marcasite-type ruthenium dinitride (at 6 GPa) was studied in PET-OMAD-S (machine-learned potential) (remark: without LO-TO splitting), where its top optical phonon equals 1008 cm-1. Pt$_{5}$Li in C2/m, monoclinic was studied in MACE-MPA-0 (machine-learned potential) (remark: without LO-TO splitting), where its top optical phonon equals 379 cm-1. K2Bi2O2SSe in P4mm was studied in r²SCAN+D3(BJ) (remark: without LO-TO splitting), where its top optical phonon equals 434 cm-1. ScTiNi$_{4}$Al$_{2}$ in P4/mmm, tetragonal was studied in MACE-MPA-0 (machine-learned potential) (remark: without LO-TO splitting), where its top optical phonon equals 319 cm-1. Within HSE06, BaAu in P63/mmc (remark: without LO-TO splitting) is found to have a top optical phonon of 132 cm-1. YCu$_{4}$Al in F-43m, cubic was studied in PBEsol (remark: without LO-TO splitting), where its top optical phonon equals 301 cm-1. Within r2SCAN, Cu$_{2}$ZnPbSe$_{4}$ in I-4, tetragonal (at 2 GPa) (remark: without LO-TO splitting) is found to have a top optical phonon of 214 cm-1. Within AM05, rutile GeO2 in P42/mnm (+6.75% shear strain between [001] and [110]) (remark: without LO-TO splitting) is found to have a top optical phonon of 816 cm-1. Experiment gives unstrained GeO2 (rutile-type, P42/mnm) a highest zone-centre phonon of 873 cm⁻¹ (300 K, micro-Raman spectroscopy). Within HSE06, PbNb$_{2}$GaSb$_{2}$ in P-4m2, tetragonal (on the lattice of GeNb2GaSb2) (remark: without LO-TO splitting) is found to have a top optical phonon of 262 cm-1. Within PET-OMAD-S (machine-learned potential), SrZn$_{2}$Ga in R-3m, rhombohedral (remark: without LO-TO splitting) is found to have a top optical phonon of 201 cm-1. PbSiS2Se2 in #5 was studied in PET-OMAD-S (machine-learned potential) (remark: without LO-TO splitting), where its top optical phonon equals 523 cm-1. indium(II) telluride in Fm-3m, cubic (+2.4% biaxial strain in the (111) plane) was studied in MACE-MPA-0 (machine-learned potential) (remark: without LO-TO splitting), where its top optical phonon equals 63 cm-1. W3TiV2C6 in P3m1 was studied in PET-OMAD-S (machine-learned potential) (remark: without LO-TO splitting), where its top optical phonon equals 723 cm-1. chalcopyrite copper gallium selenide in I-42d, tetragonal (-0.5% biaxial strain in the (100) plane) was studied in HSE06 (remark: without LO-TO splitting), where its top optical phonon equals 249 cm-1. When unstrained CuGaSe2 (I-42d) is measured, the highest zone-centre phonon is 257 cm⁻¹ (polarised infrared reflectivity). Within PBEsol, Ba3MoO6 in C2/m (+2% biaxial strain in the (010) plane, other dimensions held) (remark: without LO-TO splitting) is found to have a top optical phonon of 723 cm-1. PbHg$_{4}$SeTe$_{4}$ in R3m, rhombohedral (on the lattice of CdHg4SeTe4) was studied in r2SCAN (remark: without LO-TO splitting), where its top optical phonon equals 155 cm-1. Within PET-OMat-S (machine-learned potential), Ba2LaRuO6 in R-3 (+2% uniaxial strain along [11-20]) (remark: not the ground state; without LO-TO splitting) is found to have a top optical phonon of 696 cm-1. Within LDA, Si$_{2}$Ge$_{3}$C in Imm2, orthorhombic (remark: without LO-TO splitting) is found to have a top optical phonon of 657 cm-1. Within HSE12s, NiPd$_{2}$In$_{3}$ in P-3m1, trigonal (remark: without LO-TO splitting) is found to have a top optical phonon of 172 cm-1. AgNCO in Cmcm, orthorhombic (+1.6% biaxial strain in the (010) plane) was studied in MACE-MPA-0+D3(BJ) (machine-learned potential) (remark: without LO-TO splitting), where its top optical phonon equals 2031 cm-1. K$_{3}$NaSe$_{2}$ in P-4m2, tetragonal was studied in PBEsol (remark: without LO-TO splitting), where its top optical phonon equals 168 cm-1. Within PBEsol, C49 zirconium disilicide (-3% biaxial strain in the (001) plane, other dimensions held) (remark: without LO-TO splitting) is found to have a top optical phonon of 471 cm-1. BeZn$_{4}$SSe$_{4}$ in R3m, rhombohedral was studied in HSE06 (remark: without LO-TO splitting), where its top optical phonon equals 536 cm-1. Within EAM (force field), MoPt2Ag in P4/mmm (remark: without LO-TO splitting) is found to have a top optical phonon of 197 cm-1. Within PBEsol, Ga$_{2}$Sc$_{2}$BN$_{5}$ in Imm2, orthorhombic (remark: without LO-TO splitting) is found to have a top optical phonon of 859 cm-1. Within PBEsol, Hf$_{2}$W$_{3}$ in R-3m, rhombohedral (on the lattice of Ti2W3) (remark: without LO-TO splitting) is found to have a top optical phonon of 210 cm-1. Within PET-MAD-S 1.6 (machine-learned potential), half-Heusler TiPdSn in F-43m, cubic (remark: without LO-TO splitting) is found to have a top optical phonon of 220 cm-1. Within LDA+SOC, WCo in Pmma, orthorhombic (+1.5% biaxial strain in the (001) plane) (remark: without LO-TO splitting) is found to have a top optical phonon of 272 cm-1. Hf$_{3}$TiC$_{4}$ in I4/mmm, tetragonal was studied in PBEsol (remark: without LO-TO splitting), where its top optical phonon equals 671 cm-1. Within PBEsol, Rb$_{3}$AlGa$_{2}$O$_{6}$ in C2/m, monoclinic (remark: without LO-TO splitting) is found to have a top optical phonon of 547 cm-1. Ga2AlSbAs2 in Cm was studied in PBEsol (remark: without LO-TO splitting), where its top optical phonon equals 349 cm-1. Within r²SCAN+D3(BJ), Sr$_{3}$Bi$_{2}$Se$_{6}$ in R-3m, rhombohedral (remark: without LO-TO splitting) is found to have a top optical phonon of 204 cm-1.